monoclinic AuO₂P (space group #6)
functional: PBEsol+D3
orientationally averaged effective hole mass (harmonic average): 0.325 m_0

trigonal La₃LuO₉Y₂ (space group #156), -2.25% equibiaxial strain in (101̄0), other strain components zero
functional: r2SCAN
strain-induced change in total energy: 14.88 meV atom⁻¹
average in-plane stress (tensile positive): -7.125 GPa

Li2MoO4 (space group Fd-3m)
functional: LDA
remark: doubtful
orientationally averaged effective hole mass (harmonic average): 1.860 m_0

Ca2SbI (space group P3m1)
functional: GW (G₀W₀@PBE)
computed minimum direct energy gap: 2.721 eV

orthorhombic Ir₃MnPd (space group #44)
functional: PBEsol+DMFT
remark: not the ground state
maximum long-time d-shell magnetic moment in the paramagnetic phase: 2.463 μ_B
largest instantaneous d-electron local moment: 2.972 μ_B

orthorhombic AsGe₂P (space group #38)
functional: MS2
density of states within about 0.4 eV of the Fermi energy: 0.224 states/eV per atom

tetragonal Al₄CoCu₂Pt (space group #99)
functional: MS0
computed band gap: 0.00 eV

Ti2NiZn5 (space group I4/mmm), +1% biaxial strain in the (110) plane
functional: r2SCAN
density of states within about 0.2 eV of the Fermi energy: 0.645 states/eV per atom
strain-induced change in total energy: 1.035 meV atom⁻¹
average in-plane stress (tensile positive): 1.258 GPa

tetragonal Al₄Co₃Ni (space group #123)
functional: PBEsol
elastic modulus C33: 212.2 GPa
elastic modulus C44: 146.3 GPa
Voigt-Reuss-Hill Poisson ratio ν_VRH: 0.293
longitudinal acoustic velocity (polycrystalline average): 7.009 km s⁻¹
polycrystalline shear wave velocity: 3.794 km s⁻¹
elastic-constant Debye temperature T_D: 560.3 K

CaV2In4 (space group I4/mmm)
functional: PBEsol
remark: not the ground state
density of states within about 0.2 eV of the Fermi energy: 0.729 states/eV per atom
spin polarization near the Fermi level: -7.72 %
largest on-site spin moment: 0.403 μ_B

hexagonal CCdZr₂ (space group #194)
functional: HSE06
lowest zone-center optical phonon frequency (negative if imaginary): 36.54 cm-1

triclinic Br₃ClGe₄O₄Zn₂ (space group #1), 4 GPa
functional: r²SCAN+rVV10
d_max from Cl to its first coordination shell: 2.440 angstrom
volumetric strain: -9.061 %

tetragonal CoNi₃Pt₁₂ (space group #123)
functional: EAM (force field)
elastic modulus C44: 97.93 GPa
Voigt-Reuss-Hill Poisson ratio ν_VRH: 0.371
longitudinal acoustic velocity (polycrystalline average): 4.389 km s⁻¹
polycrystalline shear wave velocity: 1.985 km s⁻¹
elastic-constant Debye temperature T_D: 277.2 K

InSiGe2C3N (space group Pm), on the lattice of GaSiGe2C3N
functional: HISS+SOC
computed band gap: 3.65 eV

tetragonal BaIrP₂Rh (space group #119)
functional: PBEsol
K_0: 106 GPa

monoclinic Al₂S₃Te₂ (space group #12)
functional: r²SCANh
computed band gap: 1.39 eV

In5AsAlP7 (space group R3m), -3% biaxial strain in the (0001) plane
functional: PBEsol
computed band gap: 0.00 eV

rhombohedral Lu₃ORh (space group #167)
functional: PBEsol
formation energy from the elements: -1.54 eV/atom

hexagonal BiPbRb (space group #186)
functional: PBEsol
remark: doubtful
average ε_∞: 18.48
n_avg (long-wavelength limit, mean over directions): 4.299

trigonal As₂Ga₂InP (space group #156), (0001)-plane biaxial strain: +1.5%
functional: r2SCAN
average volume per atom: 24.3 Å3/atom

Ruddlesden–Popper Cd₂F₇K₃ (space group #139)
functional: PET-MAD-S 1.6 (machine-learned potential)
G_Hill: 21.38 GPa
isotropic Young's modulus in the Voigt–Reuss–Hill (VRH) scheme: 56.43 GPa
elastic modulus C11: 109.1 GPa
elastic modulus C12: 23.14 GPa
elastic modulus C13: 27.37 GPa
elastic modulus C33: 96.13 GPa

CGaV₂ MAX phase, (0001)-plane biaxial strain: +2%
functional: rev-vdW-DF2
density of states within about 0.2 eV of the Fermi energy: 0.583 states/eV per atom

orthorhombic Al₂Ga₅N₇ (space group #44), Imm2 ordering, 48% unlike pairs
functional: GFN1-xTB (tight binding)
total energy minus that of the Imm2 configuration in which 29% of pairs are unlike: -11.94 meV atom⁻¹

UCu2Si2 (space group P4/nmm), +3% biaxial strain in the (100) plane, other dimensions held
functional: HSE06
density of states within about 0.2 eV of the Fermi energy: 0.238 states/eV per atom
spin polarization near the Fermi level: 23.47 %
largest on-site spin moment: 2.052 μ_B
lab value: unstrained UCu2Si2 (I4/mmm): ordered moment = 2 μB (for U, neutron powder diffraction)

tetragonal CoIr₉Ru₂ (space group #123), (100)-plane biaxial strain: +1%
functional: r2SCAN
remark: doubtful
largest on-site spin moment: 1.953 μ_B

orthorhombic Co₅Fe₂Ni₃ (space group #38)
functional: r2SCAN
remark: doubtful: it includes the strain energy of another functional's geometry
formation energy from the elements: 0.01 eV/atom

tetragonal CuH₄I₂O₄Pb₂ (space group #99)
functional: PBEsol
formation energy from the elements: -0.98 eV/atom

cubic molybdenum hexafluoride (MoF₆) (space group #229), 6 GPa
functional: PET-OMat-S+D3(BJ) (machine-learned potential)
average volume per atom: 14.9 Å3/atom
lab value: MoF6 (Pnma) at ambient pressure: volume = 14.16 Å³/atom (diffraction)

orthorhombic As₂BGa₂P (space group #44), (001)-plane biaxial strain: +2%
functional: LDA
remark: doubtful: the gap is so narrow that the bands may be inverted
electron effective mass: 0.31 m_0

tetragonal BiCa₄N₂SbZn₂ (space group #123), shear strain of +3% between the [001] and [110] directions
functional: TM
density of states within about 0.2 eV of the Fermi energy: 0.097 states/eV per atom
strain-induced change in total energy: 3.476 meV atom⁻¹
shear stress σ_s: 1.844 GPa

rhombohedral Al₂BaBi₂O₇ (space group #155), [0001] axis strained uniaxially by -2%
functional: TPSS
computed minimum direct energy gap: 3.593 eV

cubic CMn₈ (space group #225)
functional: PBEsol
remark: doubtful
K_0: 211 GPa